According to DFT-r2SCAN, ScMoSnN (space group P63mc) has an atomic volume of 15.5 Å³ per atom.
According to DFT-r2SCAN, SnHg2MgTe4 (space group #82) has an atomic volume of 37.7 Å³ per atom.
According to DFT-HSE06, Zr3Ti3Zn2Si (space group P-62m) has an atomic volume of 18.2 Å³ per atom.
At the rSCAN level, wurtzite silicon carbide (-1.2% [1-100] uniaxial strain) shows an atomic volume of 10.2 Å³ per atom. As measured, unstrained SiC (P63mc) has a volume of 10.34 Å³/atom (diffraction).
According to DFT-HSE06, In4AlPSb4 (space group R3m) has an atomic volume of 31.9 Å³ per atom.
At the DFT-r2SCAN level, CrGe4 (space group #229) shows an atomic volume of 18.4 Å³ per atom.
At the MACE-MPA-0 (machine-learned potential) level, BaCuGe3 (space group #107) shows an atomic volume of 22.0 Å³ per atom.
According to PET-MAD-S 1.6 (machine-learned potential), CaAg2Sn (space group #225) has an atomic volume of 21.4 Å³ per atom.
According to DFT-HSE06, HfPd2 (space group #69) has an atomic volume of 16.9 Å³ per atom.
According to DFT (LDA), In3GaTeS3 (space group #6) (+0.5% isotropic strain within the (001) plane) (remark: doubtful: it relaxed to a cell whose proportions differ from the given one's by over 8%) has an atomic volume of 23.7 Å³ per atom.
According to AM05, MgCd2BiClI2 (space group #6) has an atomic volume of 39.6 Å³ per atom.
At the r2SCAN+D3(BJ) level, R-31 (CH2ClF) (space group #4) (under 4 GPa) shows an atomic volume of 10.3 Å³ per atom. In the lab, CH2ClF (P21) at ambient pressure shows a volume of 13.39 Å³/atom (30 K, diffraction).
According to BLYP, calcium peroxide (CaO2) (space group #33) (-1% isotropic strain within the (001) plane) has an atomic volume of 13.2 Å³ per atom.
At the DFT-PBEsol level, In2Si2O7 (space group C2/m) shows an atomic volume of 12.0 Å³ per atom. Experimentally, it has a volume of 11.89 Å³/atom (300 K, diffraction).
At the PET-OMAD-S (machine-learned potential) level, CdHgSe2 (space group #156) ((4+4) SL) shows an atomic volume of 28.5 Å³ per atom.
At the DFT-PBEsol level, Zn3IrSn8 (space group #221) shows an atomic volume of 23.5 Å³ per atom.